DFT results

## hexagonal close-packed ruthenium
WC results
volume: 13.5 Å³ per atom
expt.: volume 13.55 Å³/atom (diffraction)